First-principles data

PBE+U gives a (100)-oriented surface of ramsdellite manganese dioxide (film thickness 9.0 Å) (remark: not the ground state) a calculated Eg of 0.00 eV. When bulk MnO2 (P42/mnm) is measured, the band gap is 0.26 eV (powder). HSE06@PBE predicts that a (010)-oriented surface of Li3AlGa2S3Se3 (space group No. 8) (film thickness 11.0 Å) has a calculated Eg of 3.05 eV. PBE predicts that a (11-20)-oriented surface of MoN (molybdenum mononitride) (space group No. 194) (film thickness 7.1 Å) has a calculated Eg of 0.00 eV. In experiments on bulk MoN (P63mc), the band gap is 0 eV (a metal, no gap). HSE03 predicts that the (110) surface of gamma-CuI (space group F-43m) (10.5 Å film) has a calculated Eg of 2.71 eV. In experiments on bulk CuI (sphalerite, F-43m), the band gap is 3.06 eV (298 K). HSE06+D3(BJ) predicts that AlInGaAs3 (space group P1) has a calculated Eg of 1.54 eV. PBEsol gives trigonal lithium niobate a calculated Eg of 3.47 eV. Measurements on LiNbO3 (R3c) find an optical gap of 3.9 eV (single crystal). LDA (VWN) gives AgIn (space group P-6m2) a calculated Eg of 0.00 eV. PBE+rVV10L predicts that a sheet of WVS4 (space group C2/m) (3 layers) has a calculated Eg of 0.00 eV. LDA predicts that alpha-GeSe (space group Pnma) has a calculated Eg of 0.60 eV. In experiments on GeSe (Pnma), the band gap is 1.13 eV (single crystal, room-temperature absorption). rev-vdW-DF2 predicts that a (101)-oriented surface of Pt2Si (diplatinum silicide) (space group No. 139) (film thickness 6.6 Å) has a calculated Eg of 0.00 eV. GLLB-SC gives the (10-10) surface of wurtzite SiGe (space group P63mc) (3.4 Å film, hydrogen-capped) a calculated Eg of 2.54 eV. Measurements on Si0.5Ge0.5 (alloy, amorphous) find an optical gap of 1.45 eV (film, hydrogenated a-Si,Ge:H, about 50 at.% Ge, glow discharge, Tauc plot). r²SCAN+rVV10 predicts that ordered Hf0.5Zr0.5Nb2CN2 (space group No. 12) has a calculated Eg of 0.00 eV. PBEsol+D3 predicts that zinc-blende aluminum arsenide (space group No. 216) has a calculated Eg of 1.46 eV. Experimentally, AlAs (F-43m) has a band gap of 2.16 eV (approximate). PBE predicts that AlTaO4 (aluminum tantalate) (space group No. 12) has a calculated Eg of 4.06 eV. HSE06 gives ScIn2AlN4 (space group Pmm2) a calculated Eg of 1.92 eV. HSE06 predicts that HfO2 (hafnium oxide) (space group No. 137) has a calculated Eg of 6.30 eV. Experimentally, HfO2 (monoclinic, P21/c) has a band gap of 5.7 eV. PBE+D3(BJ) gives a (11-20)-oriented surface of ordered In0.5Ga0.5N (space group No. 156) (film thickness 5.0 Å) a calculated Eg of 0.68 eV. When In0.5Ga0.5N (alloy, wurtzite, P63mc) is measured, the band gap is 1.75 eV (film, 295 K, optical absorption). PBEsol predicts that a sheet of Mo2SeSTe2 has a calculated Eg of 1.28 eV. r²SCAN predicts that a 2D form of TiPS3 (space group No. 148) (2L) has a calculated Eg of 0.00 eV. PBE predicts that a (110)-oriented surface of Ni2AlSb (space group No. 25) (film thickness 9.6 Å) has a calculated Eg of 0.00 eV. PBE0@PBE gives wurtzite cadmium telluride (space group No. 186) a calculated Eg of 2.21 eV. Experiment gives CdTe (P63mc) a band gap of 1.47 eV (film, UV-Vis absorption). HSE06@PBE gives the (11-20) surface of NaSbSeTe (space group R3m) (6.3 Å film) a calculated Eg of 1.09 eV. optB88-vdW gives a (100)-oriented film of PdNiGeSi (about 8 Å thick, orientation given in the ordered crystal's axes, with zirconium in place of the outermost germanium) a calculated Eg of 0.00 eV. PBE predicts that a 2D form of Ba4ZrSn3P4Cl4 has a calculated Eg of 0.00 eV. rVV10 predicts that a 2D form of MoSSe (space group No. 62) (4L) has a calculated Eg of 0.92 eV. As measured, MoSSe (P3m1) has a band gap of 1.96 eV (film, 1 layer, 13 K, scanning tunnelling spectroscopy). WC predicts that Sn2GeN4 (space group No. 11) has a calculated Eg of 0.53 eV. B3LYP+D3(BJ)-ATM gives a (11-20)-oriented surface of ordered Sc0.5In0.5N (space group No. 156) (film thickness 7.1 Å) a calculated Eg of 2.62 eV. r²SCAN+D3(BJ) predicts that rhombohedral Bi (space group R-3m) has a calculated Eg of 0.00 eV. Measurements on it find a smallest direct gap of 0.01 eV (0 K, L-point gap of a semimetal, indirect band overlap). rev-vdW-DF2 predicts that BiSb3Te6 (space group No. 8) (remark: doubtful: the gap is so narrow that the bands may be crossed or inverted) has a calculated Eg of 0.03 eV. In experiments on BiSb3Te6 (alloy, R-3m), the band gap is 0.17 eV (FTIR absorption edge). r²SCAN gives a (11-20)-oriented surface of MgSiN2 (magnesium silicon nitride) (space group No. 156) (film thickness 9.3 Å) a calculated Eg of 2.15 eV. Experimentally, bulk MgSiN2 (wurtzite-type superstructure, orthorhombic, Pna21) has a band gap of 5.6 eV (powder, X-ray absorption and emission spectroscopy). HSE06@PBE predicts that a (110)-oriented surface of thortveitite-type indium germanate (film thickness 5.3 Å) has a calculated Eg of 3.18 eV. When bulk In2Ge2O7 (C2/m) is measured, the band gap is 4.43 eV. HSE06@PBE gives a (11-20)-oriented surface of ZnSiN2 (zinc silicon nitride) (space group No. 156) (film thickness 4.6 Å) a calculated Eg of 2.46 eV.